We ran LDA on YScGe2O7 [C2] and found that its average electron effective mass is 0.46 m₀. We ran rVV10 on Mo4S3SeTe4 [P3m1] (-0.8% biaxial strain in the (0001) plane) and found that its strain energy is 1.691 meV per atom and its average in-plane stress (tensile positive) is -1.520 GPa. We ran PET-OMat-S (machine-learned potential) on K2NaBr3 [Immm] and found that its formation energy is -1.8 eV atom⁻¹. We ran r²SCAN on ZrTiSi [P-62m] and found that its volume per atom is 18 Å³ per atom. When NaLi2P [Fm-3m] is calculated with GGA-PBEsol, the direction-averaged hole mass mh (harmonic mean) is 0.359 m₀, the G_Hill is 29.52 GPa, the Hill-averaged Young's modulus is 71.13 GPa, the elastic stiffness constant C11 is 73.27 GPa and the elastic stiffness constant C12 is 23.64 GPa. When Fr2AsP2 [Fmmm] is calculated with r²SCAN, the direction-averaged hole mass mh (harmonic mean) is 0.792 m₀. We ran HSE on RbAsCl3F [P1] and found that its calculated minimum direct band gap is 5.037 eV. We ran PET-MAD-S 1.6 (machine-learned potential) on PtPd2Cu [P4/mmm] and found that its formation energy is -0.1 eV atom⁻¹. When InB3P2Sb2 [P-4m2] is calculated with MS0, the volume per atom is 18 Å³ per atom. We ran GGA-PBEsol on Cs2Li2SeTe [P4mm] (remark: doubtful) and found that its average electron effective mass is 0.58 m₀. We ran PET-OMat-S (machine-learned potential) on Ti3VC3N [R3m] and found that its lowest zone-centre optic mode frequency (negative when imaginary) is 152.5 cm⁻¹. We ran LDA on InYScAl [F-43m] and found that its calculated band-gap energy is 0.0 eV. When Y2Se2Te [Immm] (on the lattice of Sc2Se2Te) is calculated with GGA-PBEsol (remark: doubtful: the gap is so narrow that the bands may be crossed or inverted), the calculated band-gap energy is 0.1 eV. We ran GGA-PBEsol on LuScIn4S8 [C2/m] and found that its K0 is 61 GPa. We ran PBEsol on HSE06 bands + SOC on TiSnS4 [P-3m1] (+2.25% biaxial strain in the (0001) plane) (remark: doubtful) and found that its isotropically averaged hole mobility (T = 300 K) is 19.00 cm²/(V s), its average hole drift mobility in the plane of strain at room temperature is 9.964 cm²/(V s) and its hole mobility perpendicular to the strained plane at room temperature is 37.07 cm²/(V s). We ran HSE on InAl2GaAsSb3 [Pm] and found that its average electron effective mass is 0.13 m₀. We ran HSEsol+SOC on SrSF [C2/m] and found that its average electron effective mass is 2.07 m₀. When Sn4Te2S3Se3 [P3m1] is calculated with rVV10 (remark: doubtful: the cell and its end members may not have kept one structure), the Sn4S5Se3–Sn4Te5Se3 mixing energy (P3m1 endmembers as reference) is 24.58 meV per atom. When ScPt2Zn3 [P6/mmm] is calculated with HSEsol, the density of states within about 0.2 eV of the Fermi energy is 0.429 states/eV per atom. We ran r2SCAN+rVV10 on stannous oxalate (SnC2O4) [C2/c] and found that its volume per atom is 13 Å³ per atom. We ran SOGGA on lanthanum niobate (LaNbO4) [I4_1/a] (-3% uniaxial strain along [001]) and found that its calculated minimum direct band gap is 4.166 eV. Experiment gives LaNbO4 (C2/c) an optical gap of 4.35 eV (from a fit that allows for excitons, at an unstated temperature, by diffuse reflectance, on a powder). When Nb5Ni [Cmmm] (+1% biaxial strain in the (001) plane) is calculated with MACE-MPA-0 (machine-learned potential), the strain energy is 2.353 meV per atom and the average in-plane stress (tensile positive) is 2.196 GPa. When LiIrSSe [R3m] is calculated with GGA-PBEsol, the volume per atom is 21 Å³ per atom. When CsMgAgS2 [Cmme] (-3% biaxial strain in the (010) plane) is calculated with r2SCAN+D3(BJ)-ATM+SOC, the strain energy is 8.686 meV per atom and the average in-plane stress (tensile positive) is -1.798 GPa. We ran r2SCAN+rVV10 on Cu4Si [I4/m] (+0.75% uniaxial strain along [001]) and found that its density of states within about 0.2 eV of the Fermi energy is 0.248 states/eV per atom, its strain energy is 0.250 meV per atom and its uniaxial stress σ (positive in tension) is 0.867 GPa. When B8 barium monoxide is calculated with LDA, the volume per atom is 19 Å³ per atom. We ran r²SCAN on La2Sc2AlN5 [R3m] (remark: without LO-TO splitting) and found that its ω_max(Γ) is 611 cm⁻¹. When MnCo2Ga3 [P4/mmm] (-1.2% biaxial strain in the (110) plane) is calculated with r²SCAN, the lowest zone-centre optic mode frequency (negative when imaginary) is 108.3 cm⁻¹. When Ir2AlSi [Fm-3m] is calculated with rev-vdW-DF2 (remark: without LO-TO splitting), the ω_max(Γ) is 326 cm⁻¹. When LaSc5O9 [Cm] (-0.8% uniaxial strain along [010]) is calculated with r²SCAN, the calculated minimum direct band gap is 3.828 eV. We ran PBEsol+D3(BJ) on Sr3S2Te [P-3m1] and found that its Debye temperature from elastic constants is 290.3 K. When LaNiBi [P6_3/mmc] (on the lattice of LaNiSb) is calculated with r²SCAN (remark: without LO-TO splitting), the ω_max(Γ) is 220 cm⁻¹.